Computed values

formula & symmetry & system & theory & volume [Å³ per atom] & experiment \\
\hline
monoclinic ZrWTe$_{4}$ (zirconium tungsten telluride) & C2/m & - & r²SCAN+rVV10 & 28.9 & - \\
monoclinic CuCoO(AsO$_{4}$) & C2/m & - & r²SCAN+U+rVV10 & 12.1 & - \\
La2Sn2O5 & P21/m & - & r²SCAN+rVV10 & 17.4 & - \\
tetragonal AgSn$_{2}$Bi$_{3}$ intermetallic & P4/mmm & - & r²SCAN+rVV10 & 30.0 & - \\
orthorhombic Sr$_{3}$Mo$_{2}$Al$_{3}$ intermetallic & Cmcm & - & DFT-r2SCAN & 29.6 & - \\
orthorhombic ZrMo$_{2}$N$_{4}$ (zirconium molybdenum nitride) & Pnnm & no spin & DFT-r2SCAN & 11.4 & - \\
monoclinic CrVSiO$_{5}$ & C2/c & - & DFT-HSE06 & 10.9 & - \\
tetragonal ZnIn$_{2}$SnSb$_{4}$ (zinc indium tin antimonide) & P$\bar{4}$2$_{1}$m & - & r²SCAN+rVV10 & 32.8 & - \\
Ca3NbO5 & P21/c & - & DFT-r2SCAN & 13.1 & - \\
Sr3VO5 & P1 & - & r²SCAN+U & 14.2 & - \\
hexagonal Mo$_{2}$Mn$_{3}$Si (molybdenum manganese silicide) & P6$_{3}$/mmc & - & DFT-r2SCAN & 13.0 & - \\
orthorhombic HfTe$_{2}$Se$_{3}$ & Cmcm & - & r²SCAN+rVV10 & 29.3 & - \\
trigonal BeNiHfS$_{4}$ (beryllium nickel hafnium sulfide) & P3m1 & - & r²SCAN+rVV10 & 17.5 & - \\
rhombohedral Nb$_{8}$Si (niobium silicide) & R$\bar{3}$ & - & DFT-r2SCAN & 17.5 & - \\
Nb2SeS2 & C2 & - & r²SCAN+rVV10 & 19.1 & - \\
monoclinic ZnIn$_{2}$SiN$_{4}$ & Pc & - & DFT-r2SCAN & 13.2 & - \\
monoclinic PtSnS$_{2}$ (platinum tin sulfide) & C2/c & - & r²SCAN+rVV10 & 21.0 & - \\
orthorhombic Fe$_{2}$PdS$_{4}$ (iron palladium sulfide) & Pmn2$_{1}$ & - & r²SCAN+rVV10 & 13.7 & - \\
SiS3 & P1 & no spin & r²SCAN+rVV10 & 26.2 & - \\
hexagonal PtHg intermetallic & P6$_{3}$/mmc & - & DFT-r2SCAN & 20.8 & PtHg (P4/mmm): volume 16.88 Å³/atom (diffraction) \\
rhombohedral NaBiCuTaO$_{6}$ & R3 & - & DFT-HSE06 & 12.0 & - \\
V3CS2 & R-3m & - & DFT-r2SCAN & 12.5 & - \\
monoclinic V$_{3}$PdSb$_{3}$ (vanadium palladium antimonide) & C2/c & - & r²SCAN+rVV10 & 19.2 & - \\
tetragonal PAt$_{3}$O$_{4}$ & P4/n & - & r²SCAN+rVV10 & 23.7 & - \\
orthorhombic Hf$_{2}$VN$_{4}$ (hafnium vanadium nitride) & Pnma & - & DFT-r2SCAN & 10.4 & - \\
K2AlSiB6 & R3m & - & DFT-r2SCAN & 14.0 & - \\
Mn3TeS2 & Ibam & - & DFT-r2SCAN & 23.1 & - \\
trigonal CoGaGe$_{2}$ (cobalt gallium germanide) & P$\bar{3}$m1 & - & DFT-r2SCAN & 16.7 & - \\
triclinic Zn$_{7}$Be$_{5}$Si$_{6}$O$_{24}$ & P1 & - & DFT-HSE06 & 10.8 & - \\
monoclinic NiSc$_{2}$Se$_{5}$ (nickel scandium selenide) & C2/m & - & r²SCAN+rVV10 & 23.5 & - \\
trigonal GaB (gallium boride) & P$\bar{3}$ & - & DFT-r2SCAN & 13.2 & - \\
monoclinic NiAs$_{2}$S$_{4}$ & C2/m & - & r²SCAN+rVV10 & 21.3 & - \\